Calculated properties

pyrochlore Sn2Ta2O7 / r2SCAN0 / lattice constant a 10.581 Å [lab value: a = 10.475 Å (pyrochlore, powder)]
Cs2SnP2Se6 (space group P21/c) / BEEF-vdW / lattice constant a 10.556 Å / lattice constant b 13.545 Å / lattice constant c 11.311 Å / cell angle β 94.65 degrees
arcanite (K2SO4) / r2SCANh / lattice constant a 7.445 Å / lattice constant b 5.733 Å / lattice constant c 10.022 Å [lab value: a = 7.456, b = 5.776, c = 10.08 Å (diffraction, on the paper's own axes)]
Na7Co2O6 (space group C2/c) / optB86b-vdW / lattice constant a 14.717 Å / lattice constant b 5.723 Å / lattice constant c 10.513 Å / cell angle β 105.55 degrees